DFT results

Mg3Pb2HgS6 (P3m1, No. 156)
functional: hybrid DFT (HSE06)
ρ: 4.507 g cm⁻³
average distance from each atom to its closest neighbor: 2.544 angstrom
cell parameter a: 4.132 angstrom
lattice parameter c: 21.93 angstrom
mean distance between the lead site and the 4 closest atoms: 2.852 angstrom

CaLaAgTe3 (P21/m, No. 11)
functional: DFT (PBEsol)
enthalpy of formation: -1.2 eV per atom

HgZn3Se2Te2 (R3m, No. 160), +2% uniaxial deformation along [1-100]
functional: hybrid DFT (HSE06)
cell volume per atom: 28 Å³ per atom

YPtAuAg (I-4m2, No. 119), +0.5% uniaxial deformation along [001]
functional: PET-OMat-S (machine-learned potential)
remark: without LO-TO splitting
ω_max(Γ): 181 cm-1

NbIrSn (F-43m)
functional: hybrid DFT (HSE06)
remark: doubtful
hole effective mass (harmonic mean over directions): 0.665 m₀

NiPd3Si8 (Pm-3m, No. 221)
functional: DFT (r2SCAN)
cell volume per atom: 15 Å³ per atom

Cu2CdSiS4 (Pc, No. 7)
functional: DFT (r2SCAN)
hole effective mass (harmonic mean over directions): 0.731 m₀

Na2AsF5 (I4mm, No. 107)
functional: G0W0+BSE
ground-state direct-exciton binding energy: 2.289 eV
E_opt (first bright exciton): 6.277 eV
real part of the complex refractive index at 589 nm with excitonic effects: 1.523

LaTi2In3 (P4/mmm, No. 123)
functional: PET-OMat-S (machine-learned potential)
remark: doubtful: the cell is unstable against strain in DFT
single-crystal elastic constant C11: 57.77 GPa
single-crystal elastic constant C12: 84.81 GPa
single-crystal elastic constant C13: 53.18 GPa
single-crystal elastic constant C33: 102.9 GPa
single-crystal elastic constant C44: 47.63 GPa

NiAs-type IrSn
functional: PET-OMAD-S (machine-learned potential)
cell volume per atom: 19 Å³ per atom
measured: volume = 19.05 Å³/atom (diffraction)

ordered NbS0.75Se1.25 (P3m1, No. 156), uniaxially strained by +2.4% along [1-100], zero transverse strain
functional: r2SCAN+D3(BJ)
DOS near EF (about ±0.4 eV): 0.711 states/eV per atom
strain energy per atom: 6.077 meV atom⁻¹
applied uniaxial stress (σ > 0 for tension): 3.654 GPa

Cd2SnSiP4 (I-4)
functional: DFT (PBEsol)
cell volume per atom: 23 Å³ per atom

CsNaAg2Se2 (P-3m1, No. 164)
functional: DFT (PBEsol)
remark: without LO-TO splitting
ω_max(Γ): 173 cm-1

Heusler FeCo2In (Fm-3m)
functional: DFT (r2SCAN)
cell volume per atom: 13 Å³ per atom
measured: volume = 11.67 Å³/atom (diffraction)

Pb2TiNbO6 (P4/mmm), +1% biaxial strain in the (001) plane
functional: DFT (PBEsol)
frequency of the lowest Γ-point optical mode (negative values denote imaginary frequencies): -39.76 cm-1

TaPtAl (F-43m, No. 216), -3.6% uniaxial deformation along [110]
functional: DFT (r2SCAN)
ρ: 12.35 g cm⁻³
average distance from each atom to its closest neighbor: 2.583 angstrom
shortest bond length from Ta to its first coordination sphere: 2.586 angstrom
largest Ta–ligand distance in the first coordination shell: 2.620 angstrom
average transverse strain: 1.151 %